| Compound | Symmetry | System | Theory | Remark | Result | lab value |
|---|---|---|---|---|---|---|
| In₂SSe₂ | P-3m1, trigonal | - | PBE+D3(BJ) | without LO-TO splitting | ω_max(Γ) 223 cm^-1 | - |
| zinc blende germanium carbide | - | (001)-plane biaxial strain: -2% | DFT (r2SCAN) | - | volume per atom 11.6 Å³/atom | - |
| iron phosphate | P6₄22, hexagonal | - | DFT (PBEsol) | not the ground state | magnetization M 0.83 μB per atom | - |
| ordered Hg₀.₅Mg₀.₅Se | P6₃mc, hexagonal | - | PET-OMat-S (machine-learned potential) | - | volume per atom 28.8 Å³/atom | - |
| Ni₂O₅Sr₃ | Immm, orthorhombic | - | vdW-DF2 | - | volume per atom 14.9 Å³/atom | - |
| ordered Mg₀.₅Zn₀.₅O | P4/mmm, tetragonal | ε_[110] = -1.5%, uniaxial | GLLB-SC | - | computed Eg^dir 4.435 eV | Mg0.5Zn0.5O (alloy, P63mc): band gap 4.5 eV (film) |
| CdZnS2 | Pm | +1.5% biaxial strain in the (001) plane, other dimensions held | DFT (PBEsol) | - | me* 0.13 m0 | - |
| silicon carbide | Fm-3m, cubic | fixed GeC cell | DFT (PBE) | - | density of states within about 0.2 eV of the Fermi energy 0.342 states/eV per atom; avg. Fermi velocity vF 6.223 10⁵ m/s; elastic tensor component C11 40.56 GPa; elastic tensor component C12 77.14 GPa; elastic tensor component C44 153.7 GPa | - |